We ran DFT-r2SCAN on orthorhombic scandium selenide Sc2Se3 in Fddd, orthorhombic and found that its formation energy is -1.97 eV/atom.
When triclinic ZnCu2SiTeSe3 in P1, triclinic is calculated with HSE06+D3, the V/N is 21.7 Å³ per atom.
We ran the study of a defect (r²SCAN, against HSE06's band edges) on Cu(i) in 14H-SiC and found that its defect formation energy at mid-gap under the most favorable growth conditions is 4.51 eV and its Cu_i formation energy (E_F at midgap, elemental Cu reference) is 4.51 eV.
We ran DFT-r2SCAN on orthorhombic CdCu2SiS4 in Pmn21, orthorhombic and found that its magnetic moment per atom is 0.00 μB/atom.
We ran DFT-r2SCAN on SrRh4As3 in P4/mmm and found that its formation energy is -0.76 eV/atom.
When monoclinic Ta3O6N in Cm, monoclinic is calculated with r²SCAN+rVV10, the compression modulus is 213 GPa.
When CdZn2O3 in Cmc21 is calculated with DD-r²SCANH with spin-orbit coupling, the DD-r2SCANH minimum direct gap minus fundamental gap is 0.00 eV.
When CsNd2Ag3Te5 in Cmcm is calculated with r²SCAN+rVV10, the compression modulus is 37 GPa.
We ran DFT-r2SCAN on rhombohedral iron germanide Fe2Ge3 in R-3c, rhombohedral and found that its magnetic moment per atom is 0.00 μB/atom.
We ran DFT-r2SCAN on triclinic WCuO4 in P-1, triclinic and found that its crystal elongation from the Wulff construction is 1.53, its flatness of the Wulff construction is 1.45, its fractional area of the dominant set of symmetry-equivalent faces on the Wulff polyhedron is 35 %, its Wulff-shape surface energy Σγ_hkl A_hkl/ΣA_hkl is 0.603 J/m2, its formation energy E_f of 5 nm NPs is -1.735 eV/atom and its Wadell sphericity of the Wulff polyhedron is 0.85.
When triclinic thorium titanium oxide ThTi7O16 in P1, triclinic is calculated with r²SCANh, the formation energy is -3.40 eV/atom.
When a (112)-oriented surface of orthorhombic Mg3RhSn intermetallic in Cmcm, orthorhombic is calculated with DFT-PBEsol, the electron work function is 3.71 eV.
When PdCu5 in Cmmm is calculated with DFT-r2SCAN, the modulus of rigidity is 55 GPa and the modulus of elasticity in tension is 150 GPa.
Experiment gives La2O2Se (P-3m1) a volume of 20.44 Å³/atom (diffraction). We ran r²SCAN+D4 on trigonal La2O2Se in P-3m1, trigonal and found that its V/N is 20.6 Å³ per atom.
When trigonal barium cadmium chloride BaCd2Cl6 in P-31m, trigonal is calculated with G0W0 from r²SCAN, the calculated E_g (G0W0) is 6.57 eV.
We ran DFT-r2SCAN on orthorhombic BaMgNi2 intermetallic in Pmma, orthorhombic (remark: the magnetic order is undecided) and found that its largest site-resolved magnetic moment is 0.19 Bohr magnetons, its μ_0M is 0.04 T, its absolute spin polarisation at the Fermi level is 17 % and its energy gain of the FM state over the most stable alternative spin configuration is 1 meV per magnetic atom.
When the orthorhombic yttrium aluminum carbide YAlC (130) surface in Cmcm, orthorhombic is calculated with r²SCAN+D4, the electron work function is 2.86 eV.
When trigonal hafnium tin carbide Hf2Sn2C in P-3m1, trigonal is calculated with DFT-r2SCAN, the formation energy is -0.46 eV/atom.
We ran r²SCAN+rVV10 on the triclinic Au3SbN20O56 (001) surface in P-1, triclinic (remark: may be polar) and found that its surface energy per unit area is 0.34 J/m2.
We ran DFT-r2SCAN on the monoclinic copper cobalt sulfide CuCoS4 (010) surface in P21/c, monoclinic and found that its r²SCAN ΔE_ads(H) is 0.18 eV, its r²SCAN ΔE_ads(S) is 0.68 eV and its E_ads(H) − E_ads(S) (r2SCAN) is -0.50 eV.
When the (102) surface of AgCuZnSiTe4 in I-4 is calculated with HSE06, as a correction to r²SCAN+rVV10 (remark: a learned potential puts a cut that couldn't be used 0.06 J/m² lower), the HSE06 ionisation potential (IP) is 5.29 eV and the hybrid-functional (HSE06) electron affinity at the most stable facet is 3.52 eV.
When Zn2SiTe4 in I-4 is calculated with DFT-r2SCAN, the formation energy is -0.35 eV/atom.
We ran r²SCANh on Ga16Ge8OS7 in I-4 and found that its magnetic moment per atom is 0.00 μB/atom.
When orthorhombic palladium hafnium telluride PdHfTe2 in Pmna, orthorhombic is calculated with r²SCAN+rVV10, the formation energy is -0.77 eV/atom.